Within r²SCAN, rhombohedral NaTCM (R-3c) is found to have a volume of 14 Å³/atom.
Within HSE06, Cu2HgSiS4 (Pmn21) is found to have a volume of 20 Å³/atom.
In the lab, CrSi2 (P6422) shows a volume of 12.02 Å³/atom (diffraction). Within PBEsol, tetragonal chromium disilicide (I4/mmm) is found to have a volume of 12 Å³/atom.
Experiment gives Cs2MoO4 (Pnma) a volume of 23.15 Å³/atom (diffraction). Cs2MoO4 (Pnma) was studied in r²SCAN, where its volume equals 27 Å³/atom.
hexagonal GdIrSnH2 (P63/mmc) was studied in r²SCAN, where its volume equals 15 Å³/atom.
monoclinic sodium trifluoroberyllate (C2/c) was studied in r²SCAN+rVV10, where its volume equals 11 Å³/atom.
monoclinic Ca2PdTiO6 (P21/m) was studied in r²SCAN, where its volume equals 11 Å³/atom.
Within r²SCAN, tetragonal Bi4SiTe5 (I4/m) is found to have a volume of 32 Å³/atom.
Within r²SCAN+rVV10, hexagonal Ac2Ni2Cl (P-6m2) is found to have a volume of 25 Å³/atom.
In the lab, BaAg2Hg2O4 (P4/nbm) shows a volume of 18.11 Å³/atom (diffraction). Within r²SCAN, tetragonal BaAg2Hg2O4 (P4/nbm) is found to have a volume of 18 Å³/atom.
MgAl2SnAs4 (I-4) was studied in r²SCAN, where its volume equals 25 Å³/atom.
orthorhombic osmium oxytetrafluoride (P212121) was studied in r²SCAN+rVV10, where its volume equals 13 Å³/atom.
CuZn4PS3 (P3m1) was studied in r²SCAN, where its volume equals 19 Å³/atom.
Within r²SCAN+rVV10, KBr2Cl (P2/m) is found to have a volume of 35 Å³/atom.
Within r²SCAN, Pt3Ga2Al3Si (Imm2) is found to have a volume of 17 Å³/atom.
Within PBEsol, orthorhombic LiSnAsTe (Pca21) is found to have a volume of 29 Å³/atom.